* tetragonal LaVO4 [I41/amd]: HSE06 calculated minimum direct band gap 4.60 eV, calculated SOC-corrected band gap 4.58 eV [experiment: LaVO4 (P21/c): optical gap 3.4 eV (roughly, from a Tauc plot that assumes an indirect gap, at room temperature, by diffuse reflectance, on a polycrystal)]
* rhombohedral CdHgTeSe [R3m], Ag_i defect: r2SCAN+rVV10 binding energy (BE) of one additional Ag atom -1.24 eV, lattice volume expansion due to a single silver interstitial 15.8 Å3, change in total cell magnetisation on addition of one silver atom 0.00 μB
* harmunite (calcium ferrite): r2SCAN+U+rVV10 compression modulus 183 GPa [experiment: bulk modulus 159 GPa (single crystal, single-crystal X-ray diffraction under pressure)]
* InNbO3 [R-3]: HSE06 formation energy per atom -2.2 eV/atom
* orthorhombic RhCeSb [Pnma]: r2SCAN+rVV10 cell volume per atom 22 Å³ per atom [experiment: volume 22.53 Å³/atom (293 K, diffraction)]
* orthorhombic CdLaCsTe3 [Cmcm], V_Cd[0] defect: r2SCAN+rVV10 total magnetic moment change ΔM upon vacancy formation 0.00 μB
* C15 YIr2 [Fd-3m], (100) surface, slab: large: RPBE RPBE ΔE_ads(*O) -1.16 eV, CO adsorption energy using the revised PBE functional of Hammer, Hansen and Nørskov -2.56 eV, difference in adsorption energy (O minus CO) calculated with the RPBE functional 1.39 eV
* hexagonal Pd8YBaB2(10-13) [P6/mmm]: r²SCAN surface energy per unit area 1.4 J/m^2
* monoclinic Cd3Li2Cl8 [C2/m]: r2SCAN+rVV10 modulus of rigidity (G) 11 GPa, modulus of elasticity 29 GPa
* tetragonal AuCu8(411) [I4/mmm]: r²SCAN surface energy per unit area 1.6 J/m^2
* monoclinic VMn7Ba16O32 [C2/m]: r2SCAN+U mass density 6.31 g/cc, formation energy ΔEcp relative to the most competing phases 29 meV per atom
* orthorhombic TbSO3Cl [Pnma]: r2SCAN+rVV10 compression modulus 48 GPa
* tetragonal Ni4Co5(301) [I4/mmm]: r²SCAN surface energy per unit area 2.3 J/m^2
* orthorhombic PbZr3C [Cmcm]: r²SCAN cell volume per atom 20 Å³ per atom
* cubic Laves phase Ir2Nd(110): GGA-PBEsol surface energy per unit area 2.1 J/m^2
* Mg3TeSe2 [Cc]: DD-r2SCANH with spin-orbit coupling calculated VBM–CBM gap 4.0 eV
* monoclinic LaBaTe4 [C2/m]: r²SCAN mass density 5.89 g/cc, formation energy ΔEcp relative to the most competing phases 33 meV per atom, cohesive energy Ec 4.01 eV/atom, DOS at the Fermi level 0.35 per eV per atom
* hexagonal Pd18Ge9F [P-6], no spin: r²SCAN mass density 10.24 g/cc, cohesive energy Ec 4.45 eV/atom, DOS at the Fermi level 0.305 per eV per atom
* monoclinic molybdenum ditelluride (MoTe2) [P21/m]: r2SCAN+rVV10 modulus of rigidity (G) 18 GPa, modulus of elasticity 46 GPa
* orthorhombic Ir3Zr2Hf(114) [Immm]: r²SCAN surface energy per unit area 2.1 J/m^2
* monoclinic Zn4Cd4Mg8SeS15 [Cm]: r2SCANh formation energy per atom -1.3 eV/atom
* tetragonal MnMo2B2(100) [P4/mbm]: r²SCAN surface energy per unit area 3.2 J/m^2
* cubic Ga2Pd6Gd3 [Im-3m]: r²SCAN compression modulus 103 GPa
* orthorhombic Nb2Ti(001) [Cmcm]: GGA-PBEsol surface energy per unit area 2.1 J/m^2